face-centered cubic Co
functional: r²SCAN
density of states within about 0.2 eV of the Fermi energy: 0.661 states/eV per atom
average electron speed at the Fermi level: 5.415 10⁵ m/s
spin polarization P close to the Fermi level: -60.87 %
max. atomic spin moment m$_{s}$: 1.960 Bohr magnetons
measured: Co (cubic close-packed (fcc), nanocrystalline, Fm-3m): ordered moment = 1.8 μB (film, 21.6 nm, for Co, 300 K, SQUID magnetometry)

rutile CrO$_{2}$ [P4$_{2}$/mnm]
functional: WC
density of states within about 0.2 eV of the Fermi energy: 0.224 states/eV per atom
spin polarization P close to the Fermi level: 100 %
max. atomic spin moment m$_{s}$: 2.039 Bohr magnetons

MoGeSi [I4mm], (110) surface, 6.9 Å film
functional: GGA-PBE
density of states within about 0.2 eV of the Fermi energy: 0.709 states/eV per atom

PdNi$_{5}$ [P2/m]
functional: vdW-DF-cx
density of states within about 0.2 eV of the Fermi energy: 1.653 states/eV per atom
spin polarization P close to the Fermi level: -79.16 %
max. atomic spin moment m$_{s}$: 0.685 Bohr magnetons

ZrNbN$_{2}$ [P$\bar{6}$m2], (11$\bar{2}$0) surface plane, film thickness 6.1 Å
functional: GGA-PBEsol
density of states within about 0.2 eV of the Fermi energy: 0.537 states/eV per atom

TiNbRu$_{4}$Al$_{2}$ [R$\bar{3}$m], (10$\bar{1}$0) surface plane, film thickness 3.7 Å
functional: r²SCAN
density of states within about 0.2 eV of the Fermi energy: 0.808 states/eV per atom

NiCuAl$_{2}$ [P4/mmm], (110) surface plane, film thickness 8.3 Å
functional: r²SCAN
density of states within about 0.2 eV of the Fermi energy: 0.363 states/eV per atom

WMoSi$_{4}$, (100)-oriented film, thickness ≈ 8 Å, indexed as {001} in the underlying tetragonal cell
functional: LDA (VWN)
density of states within about 0.2 eV of the Fermi energy: 0.564 states/eV per atom

TiPt$_{8}$ [I4/mmm], (001) surface plane, film thickness 7.9 Å
functional: GGA-PBE
density of states within about 0.2 eV of the Fermi energy: 1.029 states/eV per atom

V2Al5 [P4/mbm], (100) surface, 4.5 Å film
functional: revPBE
density of states within about 0.2 eV of the Fermi energy: 1.380 states/eV per atom

MoPt2-type VPt$_{2}$
functional: GGA-PBEsol
density of states within about 0.2 eV of the Fermi energy: 0.680 states/eV per atom
average electron speed at the Fermi level: 4.675 10⁵ m/s

fluorite-type PtAl$_{2}$, (110) surface plane, film thickness 12.6 Å
functional: rSCAN
density of states within about 0.2 eV of the Fermi energy: 0.407 states/eV per atom

FeB-type MnB [Pnma], (001) surface, 4.1 Å film
functional: r²SCAN
density of states within about 0.2 eV of the Fermi energy: 0.540 states/eV per atom
spin polarization P close to the Fermi level: -66.78 %
max. atomic spin moment m$_{s}$: 3.545 Bohr magnetons

CdO [Fm$\bar{3}$m], (110) surface plane, film thickness 11.8 Å
functional: GGA-PBE
remark: doubtful
density of states within about 0.2 eV of the Fermi energy: 0.128 states/eV per atom

FeCoNi$_{2}$ [Pmmm], (110) surface plane, film thickness 4.0 Å
functional: GGA-PBE
density of states within about 0.2 eV of the Fermi energy: 1.010 states/eV per atom
spin polarization P close to the Fermi level: -61.63 %
max. atomic spin moment m$_{s}$: 2.737 Bohr magnetons

MoRuAl$_{4}$ [Cmmm], (100) surface plane, film thickness 6.8 Å
functional: vdW-DF-cx
density of states within about 0.2 eV of the Fermi energy: 0.752 states/eV per atom